Calculated properties

| crystal | space group | system | theory | calculated energy gap [eV] | observed |
|---|---|---|---|---|---|
| TiSe | No. 62 | uniaxial [001] strain of -1.6% | DFT (PBEsol) | 0.00 | - |
| MnP-type NiSi | No. 62 | +4.5% [001]/[010] shear strain | HSE06 hybrid DFT | 0.00 | unstrained NiSi (Pnma): band gap 0 eV (a metal, no gap) |
| RhPt8 | No. 139 | uniaxial [001] strain of +0.75% | HSE06 hybrid DFT | 0.00 | - |
| 36H-SiC | P3m1 | +4.5% uniaxial strain along [0001], other dimensions held | r2SCAN meta-GGA | 2.05 | unstrained SiC (4H, P63mc): band gap 3.26 eV (below 5 K) |
| Pt2CuZn | Cmmm | - | HSE06 hybrid DFT | 0.00 | - |
| CaWO4 | I41/a | - | HSE06 hybrid DFT | 5.74 | - |
| Y2S2Te | P-3m1 | - | WC | 1.48 | - |
| Co6Cu2FeNi | Amm2 | - | DFT (PBEsol) | 0.00 | - |
| tetragonal TiRh | - | uniaxial [001] strain of -1.5% | DFT (PBEsol) | 0.00 | unstrained TiRh (phase not stated): band gap 0 eV (a metal, no gap) |
| ordered Si0.5Sn0.5 | No. 216 | - | DFT (PBEsol) | 0.46 | - |
| Na2Zn2AsP | P-4m2 | - | HSE06 hybrid DFT | 1.10 | - |
| CS2 | No. 205 | under 2 GPa pressure | r²SCAN+D3(BJ) | 3.07 | - |
| SnSi5N8 | I-4 | on the lattice of GeSi5N8 | evGW0@r²SCAN | 5.68 | - |
| Ta2Se3 | No. 11 | (100) plane strained biaxially by -1.5% | r2SCAN meta-GGA | 0.00 | - |
| TiVNbN3 | P3m1 | - | DFT-LDA | 0.00 | - |
| TaVO5 | Pmc21 | +3% biaxial strain in the (001) plane | DFT (PBEsol) | 1.51 | - |
| CH5NSe2 | Pc | at 4 GPa | HSE06+D3 | 1.46 | - |
| Pd2B | No. 140 | fixed Co2B cell | HSE06 hybrid DFT | 0.00 | - |
| Al5GaP5As | Pmm2 | - | r2SCAN meta-GGA | 1.77 | - |
| BaMgSeSO8 | No. 146 | under 5 GPa pressure | HSE06 hybrid DFT | 6.65 | - |
| CsK2TlCl4 | No. 10 | (010) plane strained biaxially by +0.5% | DFT (PBEsol) | 3.97 | - |
| C14H4Te12 | No. 2 | - | HSEsol+SOC | 0.88 | - |
| Sr2TeI2 | No. 166 | - | HSE06+D3 | 3.63 | - |
| TiCu2Al | No. 194 | - | HSE06 hybrid DFT | 0.00 | - |